1. Al2LuLaO6 (space group I-42m), biaxial ε∥ = -1%, (001) plane: r2SCAN theoretical smallest direct gap 4.331 eV
2. W2MoS4Se2, sheet, +2% biaxial strain in its plane: HSE06@PBE theoretical smallest direct gap 2.095 eV
3. wurtzite gallium(III) arsenide (space group P63mc), -2.4% uniaxial strain parallel to [1-100]: PBEsol theoretical smallest direct gap 0.316 eV [lab value: unstrained GaAs (F-43m): band gap = 1.42 eV (298 K, direct)]
4. cubic perovskite lead metastannate (space group Pm-3m): HSE06 theoretical smallest direct gap 3.902 eV [lab value: PbSnO3 (Fd-3m): band gap = 2.8 eV (powder, UV-vis diffuse reflectance)]
5. Zn3BeMg2Te6 (space group P3m1): HSE06@PBE theoretical smallest direct gap 2.418 eV
6. Sn3Zr3N8 (space group P-6), external pressure of 10 GPa: PBEsol theoretical smallest direct gap 0.911 eV
7. cubic cadmium telluride: GW (G₀W₀@PBE) theoretical smallest direct gap 1.373 eV [lab value: band gap = 1.45 eV (bulk)]
8. full-Heusler NaLi2Sb (space group Fm-3m): SCAN theoretical smallest direct gap 2.342 eV
9. Ba3Ge2 (space group P43212), on the lattice of Ba3Sn2: HSE06 (remark: doubtful: the step to a band edge, which was taken from another method's bands, may not hold here) theoretical smallest direct gap 0.654 eV
10. GeSi2N4 (space group P21/m), biaxial ε∥ = -0.8%, (001) plane: GFN1-xTB (tight binding) theoretical smallest direct gap 3.957 eV
11. w-boron arsenide, biaxial ε∥ = -2.4%, (0001) plane: HSE06@PBE theoretical smallest direct gap 3.375 eV [lab value: unstrained BAs (zinc blende, F-43m): smallest direct gap = 4.12 eV (300 K, spectroscopic ellipsometry)]
12. CeOS (space group F-43m): HSE06 theoretical smallest direct gap 2.484 eV
13. Al2AsSb (space group Pmn21): HSE06 theoretical smallest direct gap 1.586 eV
14. β-gallium(II) sulfide, biaxial ε∥ = -1.5%, (0001) plane: GW (G₀W₀@PBE) theoretical smallest direct gap 3.167 eV [lab value: unstrained GaS (P63/mmc): smallest direct gap = 3.05 eV]
15. AlBN2 (space group Pmmn): GLLB-SC theoretical smallest direct gap 5.915 eV
16. cubic TiSnO3: r²SCAN0 theoretical smallest direct gap 3.007 eV